compound; symmetry; case; theory; remark; result; observed
In2BSbAs2; Imm2; [100] axis strained uniaxially by -0.5%; DFT (PBEsol); -; V/N 24.5 A^3/atom; -
C8H6N2O2Se4; P-1; in the unit cell of C8H6N2O2S4; r2SCAN+D3(BJ); -; electron band mass 0.54 mₑ; -
B2PAs; Cm; -; DFT (PBEsol); -; V/N 12.6 A^3/atom; -
In2Al6As6BiSb; Cm; +4.5% shear, axes [100] and [010]; DFT (PBEsol); -; "E_strain 4.013 meV atom⁻¹; shear stress σs 1.103 GPa"; -
Co2SbO6; P-31m; -; DFT (PBEsol); -; magnetic moment 0.11 μ_B/atom; -
chalcopyrite ZnGeAs2; -; (100)-plane biaxial strain: +2%; r2SCAN meta-GGA; -; V/N 23.0 A^3/atom; unstrained ZnGeAs2 (I-42d): volume 22.40 Å³/atom (diffraction)
Ni12AlAgCu2; P-1; (010)-plane biaxial strain: +3%; r2SCAN meta-GGA; -; magnetic moment 0.43 μ_B/atom; -
Rh4CuAl3; Pmmm; at 1.5 GPa; DFT (PBEsol); -; V/N 12.9 A^3/atom; -
Cu12Si5; R32; -; DFT (PBEsol); -; V/N 12.1 A^3/atom; -
Ti5Co4Al; P4/mmm; -2% biaxial strain in the (110) plane; r2SCAN meta-GGA; doubtful; magnetic moment 0.43 μ_B/atom; -
TaW2MoSe8; Imm2; -; r2SCAN+D3(BJ); -; D(E) averaged from about 0.4 eV below to about 0.4 eV above EF 0.300 states/eV per atom; -
BeCdPb2As4; I-4; -; PET-OMAD-S (machine-learned potential); without LO-TO splitting; ω_max(Γ) 495 1/cm; -